Simulation summary

cubic Re2Lu (Fd-3m, cubic) by r2SCAN meta-GGA -> shear modulus 66 GPa, Young's modulus 180 GPa
AlCrF5 (C2/c) by r²SCAN+U+rVV10 -> density 3.53 g/cm³, energy above competing phases 19 meV/atom
tetragonal MgLu3H4 (P4/mmm, tetragonal) by r2SCAN meta-GGA -> net magnetic moment 0.0 μB/atom
Th2Ni17-type Co17Lu2 by r2SCAN meta-GGA -> net magnetic moment 1.5 μB/atom; vs measured: saturation moment per atom 1.453 μB (saturation magnetisation)